[PBEsol] YScGaN3 in P3m1: heat of formation = -1.3 eV atom⁻¹
[PBEsol] TaTiC2 in P4/mmm: heat of formation = -0.9 eV atom⁻¹
[PBEsol] LuCuS2 in P3m1: heat of formation = -1.4 eV atom⁻¹
[r2SCAN+D3(BJ)] potassium azide in R-3m (remark: doubtful: it includes the strain energy of another functional's geometry): heat of formation = -0.2 eV atom⁻¹; vs experimental value: KN3 (I4/mcm): formation enthalpy -1.4 kJ/mol (298 K)
[PBEsol] AgSn3 in P-6m2: heat of formation = 0.0 eV atom⁻¹
[PET-OMAD-S (machine-learned potential)] ScAlN2 in P4/mmm: heat of formation = -1.6 eV atom⁻¹
[PBE] NaAsCO in R3m (remark: doubtful: it relaxed to a cell whose proportions differ from the given one's by over 8%): heat of formation = -0.4 eV atom⁻¹
[PET-MAD-S 1.6 (machine-learned potential)] RuMg in P-6m2: heat of formation = 0.2 eV atom⁻¹
[PET-OMAD-S (machine-learned potential)] TiMo3 in Cmmm: heat of formation = -0.1 eV atom⁻¹
[PBEsol] Nb4FeRu3Sb4 in P-43m: heat of formation = -0.4 eV atom⁻¹
[LDA] InGaNAs in P3m1: heat of formation = 0.1 eV atom⁻¹
[r²SCAN] TiNiSb in F-43m: heat of formation = -0.6 eV atom⁻¹
[PBEsol] Pd2AuInSn in P3m1: heat of formation = -0.4 eV atom⁻¹
[r2SCAN+SOC] B2 LaZn: heat of formation = -0.3 eV atom⁻¹; vs experimental value: formation enthalpy -59.99 kJ/mol (powder, 298 K, solution calorimetry in liquid tin)
[PBEsol] AlPN2 in P-4m2: heat of formation = -0.2 eV atom⁻¹
[r²SCAN] HfTaC in P3m1: heat of formation = -0.7 eV atom⁻¹